Compound, Space group, Theory, Remark, Result, measured
triclinic RuP4, -, vdW-DF3-opt2, -, a 4.734 Å; unit-cell parameter b 7.172 Å; cell parameter along the c axis 7.557 Å; α 111.10 °; angle between the a and c axes 90.38 °; angle between the a and b axes 100.49 °, "a = 4.713 Å (diffraction, on the paper's own axes)"
ThMn12-type TiBe12, -, RPBE, -, cell volume per atom 8.8 Å³ per atom, -
cubic BaSnO3, Pm-3m, r²SCAN0, -, high-frequency dielectric constant ε_∞ 3.85, "electronic permittivity = 4.3 (cubic perovskite, single crystal, 300 K, spectroscopic ellipsometry)"
Ba2SmInTe5, Cmc21, HSEsol, -, ΔE_f -1.54 eV/atom, -
pyrochlore Y2Ti2O7, -, HSE06+D3, -, highest Γ-point phonon frequency including LO-TO splitting 822 cm⁻¹, -
Mn5Si3O12, Ia-3d, GGA-PBE, -, cell volume per atom 10.6 Å³ per atom, volume = 10.40 Å³/atom (diffraction)
spinel ZnFe2O4, Fd-3m, revPBE, in its own antiferromagnetic order, total magnetic moment per atom 0.00 Bohr magnetons per atom, -
B20 PtAl, P213, MS2, -, ΔE_f -1.06 eV/atom, formation enthalpy = -1.04 eV/atom (298 K)
MnGa4, Im-3m, HSE, -, cell volume per atom 18.1 Å³ per atom, -
berndtite (SnS2), P-3m1, HSE06+D3, -, isotropic shear modulus 28.0 GPa; isotropic modulus of elasticity E 69.0 GPa; Poisson coefficient ν in the isotropic approximation 0.233; C11 145 GPa; C12 38.1 GPa; C13 15.8 GPa, -
monoclinic LaPO4, -, r²SCAN, -, ΔE_f -3.30 eV/atom, "formation enthalpy = -1994 kJ/mol (powder, 298 K, oxide melt solution calorimetry)"
Na2Ti2As2O, I4/mmm, BEEF-vdW, -, longitudinal sound speed 5.31 km s⁻¹; transverse sound velocity 3.05 km s⁻¹; Debye temperature 373 K, -
rock-salt CsF, Fm-3m, r²SCAN+D4, -, ΔE_f -2.88 eV/atom, "formation enthalpy = -553.4 kJ/mol (298.15 K, evaluated thermochemical data)"
rock-salt NbC, -, RPBE, -, longitudinal sound speed 8.53 km s⁻¹; transverse sound velocity 5.10 km s⁻¹; Debye temperature 743 K, "Debye temperature = 742 K (from elastic constants, per gram-atom basis, average or preferred value)"
rutile-type FeF2, -, vdW-DF3-opt2, -, a 4.657 Å; cell parameter along the c axis 3.337 Å, a = 4.7 Å (tP6)
BeAl2O4, Pnma, r²SCAN, -, isotropic shear modulus 164 GPa; isotropic modulus of elasticity E 399 GPa; Poisson coefficient ν in the isotropic approximation 0.219; C11 446 GPa; C12 126 GPa; C13 109 GPa, "shear modulus = 160 GPa (single crystal, aggregate average of measured single-crystal elastic constants), Young's modulus = 451 GPa (alexandrite), Poisson's ratio = 0.3"
monoclinic CrCl3, -, r²SCAN0, -, theoretical smallest direct gap 5.29 eV, "optical gap = 3.1 eV (monoclinic layered, optical transmission)"
Li2WO3(TeO3), P21/c, r²SCAN+rVV10, -, ΔE_f -2.05 eV/atom, -
AlAs, -, revPBE+D3, -, bulk modulus B 76 GPa, bulk modulus = 78.1 GPa
Pb7O4(BO3)Br3, C2/c, PBE0, -, cell volume per atom 22.3 Å³ per atom, "volume = 21.17 Å³/atom (293 K, diffraction)"
L12 ScAl3, -, r²SCAN0, -, a 4.079 Å, a = 4.106 Å (L12)
zircon-type TmPO4, -, PBE0, 4f levels left out, theoretical VBM–CBM gap 8.88 eV, -
cyanospinel K2Cd(CN)4, -, HSEsol, -, a 12.812 Å, a = 12.866 Å (cubic)
GaNb4S8, F-43m, r²SCAN, -, theoretical VBM–CBM gap 0.00 eV, "band gap = 0.13 eV (cubic lacunar spinel, single crystal, 300 K, infrared reflectivity)"